Computed values

At the PBEsol level, B2 ZrRu (using the CuZr cell parameters) shows a mean nearest-neighbour distance of 2.791 angstrom and a mean distance d_avg of the 8 nearest atoms from the Ru site of 2.791 angstrom.
According to LDA, PtCs2C2 (No. 164) has a reciprocal of the direction-averaged inverse hole effective mass of 0.351 mₑ.
At the PBEsol+SOC level, WTa6C7 (No. 12) (remark: doubtful: it includes the strain energy of another functional's geometry) shows a formation energy per atom of -0.51 eV/atom.
According to PBEsol, trogtalite (CoSe2) has a mean density of states in a window of roughly ±0.4 eV centred on E_F of 0.715 states/eV per atom.
At the PBE level, PtCu (No. 123) (at a pressure of 1.5 GPa) (remark: doubtful) shows a mean density of states in a window of roughly ±0.2 eV centred on E_F of 0.889 states/eV per atom.
At the LDA level, ordered ZnTe0.25Se0.75 (No. 215) shows a reciprocal of the direction-averaged inverse hole effective mass of 0.157 mₑ.
At the PET-MAD-S 1.6 (machine-learned potential) level, open-framework Si (Si24) shows a K_0 of 78 GPa. In the lab, Si (Cmcm) shows a bulk modulus of 91 GPa (powder, synchrotron X-ray diffraction in a diamond anvil cell).
According to MACE-MPA-0 (machine-learned potential), Cd2TiSiO6 (Fm-3m) has a volume per atom of 10.5 Å³/atom.
According to SCAN, Pb5C4Ge (No. 156) (remark: doubtful: it includes the strain energy of another functional's geometry) has a formation energy per atom of 1.31 eV/atom.
According to PBEsol, MnRb2Te2 (No. 72) has a largest single-site spin moment (m_max) of 4.068 Bohr magnetons.
According to LAK, ordered In0.5Ga0.5N (No. 31) (remark: doubtful) has a reciprocal of the direction-averaged inverse hole effective mass of 0.304 mₑ.
According to PBEsol, ordered W0.5Mo0.5Ge0.75Si1.25 (No. 6) (remark: doubtful: the average over energy may be far from the value at the Fermi level itself, and can even change the other way) has a mean density of states in a window of roughly ±0.4 eV centred on E_F of 0.169 states/eV per atom.
At the PBE+D3(BJ) level, romarchite (SnO) ((001) plane strained biaxially by -0.8%) shows a volume per atom of 17.3 Å³/atom. When unstrained SnO (P4/nmm) is measured, the volume is 17.46 Å³/atom (diffraction).
According to RPBE+D3, AlAuSe2 (No. 156) has a mean density of states in a window of roughly ±0.2 eV centred on E_F of 0.222 states/eV per atom and a mean Fermi velocity ⟨v_F⟩ of 2.388 10⁵ m/s.
At the vdW-DF-C09 level, Al3B3N4P2 (No. 8) shows a formation energy per atom of -0.64 eV/atom.
At the PBE level, Mo2Nb3CN4 (No. 38) ((001) plane strained biaxially by +1.5%) shows a lattice constant a of 2.897 angstrom, a b lattice parameter of 2.983 angstrom, a unit-cell edge length c of 25.22 angstrom, a mass per unit volume of 8.207 g/cm³, a mean nearest-neighbour distance of 2.224 angstrom and a shortest Mo–neighbor distance in the first coordination shell of 2.202 angstrom.
According to PBE, Bi2Se3O10 (No. 15) ((001) plane strained biaxially by -1.2%) has a volume per atom of 15.7 Å³/atom. As measured, unstrained Bi2Se3O10 (C2/c) has a volume of 14.59 Å³/atom (173 K, diffraction).
At the PBE level, AlLuO3 (No. 161) (using the InAlO3 cell parameters) shows a reciprocal of the direction-averaged inverse hole effective mass of 1.753 mₑ.
At the PBE level, MnLiO2 (No. 12) (at a pressure of 10 GPa) shows a total magnetic moment per atom of 1.00 Bohr magnetons per atom.
At the PBE level, GeSi5C5Sn (No. 156) ((0001) plane strained biaxially by +0.5%) shows a lattice constant a of 3.268 angstrom, a unit-cell edge length c of 16.72 angstrom, a mass per unit volume of 4.208 g/cm³, a mean nearest-neighbour distance of 1.954 angstrom, a shortest Ge–neighbor distance in the first coordination shell of 2.304 angstrom and a distance from Ge to its farthest first-shell neighbor of 2.416 angstrom.
At the r2SCAN level, MgCr7O12 (Im-3) shows a largest single-site spin moment (m_max) of 3.040 Bohr magnetons.
According to MS2, Ge3C (P63mc) has a mean density of states in a window of roughly ±0.2 eV centred on E_F of 0.139 states/eV per atom.
According to PBEsol, ordered Mg0.5Zn0.5S0.5Se0.5 (No. 156) has a lowest zone-centre optic mode frequency (negative when imaginary) of 39.07 cm⁻¹, an average ε_∞ of 5.484 and an orientationally averaged refractive index in the long-wavelength limit of 2.342.
At the rigid-ion Morse (force field) level, ZnMg2O3 (No. 164) (-1.5% axial strain in the [0001] direction) shows a volume per atom of 9.3 Å³/atom.
At the MS2 level, Pb2CGe (No. 115) shows a density of states at the Fermi level of 0.312 states/eV per atom and a mean Fermi velocity ⟨v_F⟩ of 3.920 10⁵ m/s.
At the MACE-MPA-0 (machine-learned potential) level, AlY4N5 (No. 12) shows a lowest zone-centre optic mode frequency (negative when imaginary) of -165.1 cm⁻¹.
According to PBE, Ru4NbTa2Ti (No. 65) (at a pressure of 8 GPa) has a distance from Ru to its farthest first-shell neighbor of 3.270 angstrom and a volume change of -3.078 %.
At the PET-OMat-S (machine-learned potential) level, Zn2SSe (P3m1) shows a volume per atom of 21.9 Å³/atom.
At the HSE06@PBE level, a sheet of Pt4SeS7 (remark: doubtful) shows an IP of 6.92 eV.
According to PBE, TiSnBa2O6 (No. 225) (remark: doubtful) has a reciprocal of the direction-averaged inverse hole effective mass of 1.091 mₑ.
At the PBE+U level, V2Mg3O8 (No. 64) shows a largest single-site spin moment (m_max) of 0.000 Bohr magnetons.
According to PBE, AlInS3 (No. 161) has a volume per atom of 19.9 Å³/atom.